Calculated properties

As measured, Cd2SiO4 (Fddd) has a bulk modulus of 119.5 GPa (thenardite structure, high-pressure structure refinement). According to optB86b-vdW, cadmium orthosilicate (Cd2SiO4) (space group Fddd) has a bulk modulus of 121 GPa.
Experiment gives ScNi2 (Fd-3m) a formation enthalpy of -129 kJ/mol, or -0.4457 eV/atom (powder, direct synthesis calorimetry). According to HSE06, ScNi2 (space group Fd-3m) has a formation energy of -0.42 eV per atom.
Experimentally, K2AgVS4 (Fddd) has a volume of 26.18 Å³/atom (diffraction). At the r²SCAN level, K2AgVS4 (space group Fddd) shows a volume of 26.4 Å³ per atom.
At the r²SCAN level, c-zirconium(IV) nitride shows a formation energy of -1.75 eV per atom.